DFT results

HSE06 predicts that orthorhombic CoGe3NiPd2Zr2 (space group Amm2, #38) has a calculated band gap of 0.00 eV.
HSE06 gives the monoclinic GeTe2(0 0 1) surface (space group C2/c, #15) (film thickness 20.1 Å) a calculated band gap of 0.82 eV. Experiment gives GeTe2 (phase not stated) an optical gap of 0.84 eV (film, annealed at 80 °C, partly crystallised, Tauc plot).
HSE06 gives a slab model of the (11-20) surface of B2Gd (about 8 Å thick, with hafnium in place of the outermost gadolinium) a calculated band gap of 0.00 eV.
HSE06 gives monoclinic Cl2PSbSr4 (space group P2/m, #10) a calculated band gap of 1.63 eV.
PBEsol+DMFT predicts that the (110) surface of ScPd5Zn4 (space group P4/mmm) (9.0 Å film) has a calculated band gap of 0.00 eV.
HSE06+D3 predicts that a two-dimensional structure of monoclinic I2NbSeTe (space group C2/m, #12) (1 layer thick) has a calculated band gap of 1.95 eV.
PBEsol gives the monoclinic B3W4(0 1 0) surface (space group C2/m, #12) (film thickness 7.7 Å) a calculated band gap of 0.00 eV.
HSE06 predicts that the (100) surface of TmVO4 (space group I41/amd) (7.1 Å film) has a calculated band gap of 4.64 eV. Experimentally, bulk TmVO4 (I41/amd) has a band gap of 3.7 eV (optical measurement).
HSE06 predicts that the rutile-type CaCl2(1 0 1) surface (film thickness 3.5 Å) has a calculated band gap of 5.63 eV. Measurements on bulk CaCl2 (Pnnm) find a band gap of 10.5 eV (single crystal, XPS and quantum yield).
v2-sregTM gives CeRuSi3 (space group I4mm) a calculated band gap of 0.00 eV. When it is measured, the band gap is 0 eV (a metal, no gap).
PBEsol predicts that tetragonal Al4CoNi5Ta2 (space group I4/mmm, #139) has a calculated band gap of 0.00 eV.
r²SCAN-L gives monoclinic SeTe3W2 (space group Pm, #6) a calculated band gap of 0.00 eV.
r²SCAN+rVV10 gives the tetragonal MnRuScSi2(1 0 0) surface (space group I-4m2, #119) (film thickness 5.8 Å) a calculated band gap of 0.00 eV.
HSE06 gives a slab model of the (110) surface of InMg3Zn2 (thickness ≈ 9 Å, indices referred to the ordered cell, Li substituted for the outermost Mg) a calculated band gap of 0.00 eV.
r2SCAN predicts that the tetragonal BaCuMg(1 0 0) surface (space group P4/nmm, #129) (film thickness 8.7 Å) has a calculated band gap of 0.00 eV.
HSE06 gives the trigonal CoNi3Pt2(11-20) surface (space group P3m1, #156) (film thickness 5.3 Å) a calculated band gap of 0.00 eV.